First-principles data

PBEsol predicts that a neutral Mg vacancy (site 2 of 2) in Mg2CdZnO4 [Pm] (under +0.8% of biaxial strain in the (001) plane (on the ordered crystal's own axes), 32-atom cell) has a mean radial shift ⟨Δr⟩ of the defect's first neighbours (negative if inward) of 0.449 angstrom and a largest host-atom relaxation distance of 0.826 angstrom. When TiO2 (anatase, I41/amd) is measured, the ionisation energy is 7.3 eV (valence band maximum relative to vacuum). LDA gives a (100)-oriented TiO2-B surface (d_slab = 11.7 Å) a valence band maximum below the vacuum level of 7.84 eV. PBEsol gives a (0001)-oriented TaGeSi surface [P3212, trigonal] (d_slab = 11.1 Å) an average nearest-neighbour interatomic distance of 2.589 angstrom, a film thickness (nucleus to nucleus) of 9.302 angstrom and a shortest interatomic distance of 2.517 angstrom. r²SCAN+SOC gives a (001)-oriented PtSn4 surface [Ccce, orthorhombic] (d_slab = 9.6 Å) a N(E) within ~0.2 eV of EF of 0.483 states/eV per atom. r²SCAN+rVV10 predicts that a (0001)-oriented alpha-quartz GeO2 surface [P3121, trigonal] (d_slab = 5.8 Å) has a conduction band minimum below the vacuum level of 6.23 eV. PBEsol gives a neutral Al-on-N antisite in Zr2AlN [P63/mmc] (32-atom cell) a mean radial shift ⟨Δr⟩ of the defect's first neighbours (negative if inward) of 0.204 angstrom and a largest host-atom relaxation distance of 0.206 angstrom. r²SCAN gives a neutral H interstitial in LiSi2N3 [Cmc21] (36-atom cell) a largest host-atom relaxation distance of 0.513 angstrom. PW91 predicts that a (100)-oriented monoclinic Ga2O3 surface (d_slab = 6.0 Å) has a valence band maximum below the vacuum level of 7.12 eV. PBE+D3(BJ) predicts that a sheet of ZrTaS4 [P2/m, monoclinic] (2-layer) has an average nearest-neighbour interatomic distance of 2.485 angstrom, a thickness between the outermost atoms of 8.818 angstrom and an average layer spacing d_avg of 5.765 angstrom. PBE gives a (110)-oriented rock-salt CaS surface [Fm-3m, cubic] (d_slab = 10.0 Å) a γ_surf of 0.99 J m-2. PBE predicts that a neutral Ge vacancy (site 1 of 3) in Sn2Si3Ge5 [I-4m2] (30-atom cell, from the pure elements) has a formation energy of 3.18 eV. PBE gives PbCdSSe [R3m, rhombohedral] a volume of 25.2 Å³/atom. HSE06@PBE gives a sheet of BN [P-6m2] (1 layer) a valence band maximum below the vacuum level of 6.63 eV. PBE predicts that a nitrogen-for-oxygen substitution (NO) in alpha-quartz SiO2 [P3221, trigonal] (1 of 18 replaced) has a total spin magnetic moment of the cell of 1 μB. In experiments on In2S3 (β, I41/amd), the smallest direct gap is 2.03 eV (300 K, optical). HSE06@PBE predicts that corundum-type In2S3 has a calculated Eg (direct) of 1.939 eV. PBE gives the (010) surface of Ge2N2O [Cmc21] (5.8 Å film) a calculated band-gap energy of 1.50 eV. PBE predicts that a fluorine-for-oxygen substitution (FO) (site 2 of 2) in In3GaO6 [R3, rhombohedral] (1 of 24 replaced) has a unit cell dimension a of 5.469 angstrom, a unit cell dimension c of 14.52 angstrom, a mean distance between the dopant and its 4 nearest neighbours of 2.321 angstrom and a lattice volume change on a per-atom basis of 1.593 %. MACE-MPA-0 (machine-learned potential) gives Pt2InAs [Pmn21, orthorhombic] an enthalpy of formation of -0.40 eV per atom. r²SCAN+rVV10 gives a sheet of SnGeBi4Te8 [C2/m, monoclinic] (1 layer thick) an enthalpy of formation of -0.19 eV per atom. As measured, NiAl (Pm-3m) has a density of 5.86 g/cm³. r²SCAN predicts that NiAl [C2/m, monoclinic] has a unit cell dimension a of 11.11 angstrom, a b lattice parameter of 2.702 angstrom, a unit cell dimension c of 5.045 angstrom, a calculated density of 5.838 g cm⁻³, an average nearest-neighbour interatomic distance of 2.439 angstrom and an interaxial angle β in the conventional cell of 105.1 deg. PBE predicts that a (010)-oriented Ti5C2N3 surface [Immm, orthorhombic] (d_slab = 8.5 Å) has a calculated band-gap energy of 0.00 eV. r²SCAN predicts that a (010)-oriented Al2In2BP5 surface [Cm, monoclinic] (d_slab = 7.7 Å) has a γ_surf of 0.72 J m-2. rVV10 predicts that a sulfur-for-iodine substitution (SI) (site 3 of 6) in 6H-PbI2 (1 of 24 replaced) has a total spin magnetic moment of the cell of 1 μB and a maximum local spin moment of 0.263 μB. Experimentally, GaS (P63/mmc) has an ionisation energy of 6.5 eV (ultraviolet photoemission in ultrahigh vacuum). PBE+D3(BJ) gives a sheet of GaS [R-3m] (2 layers) a valence band maximum below the vacuum level of 5.90 eV.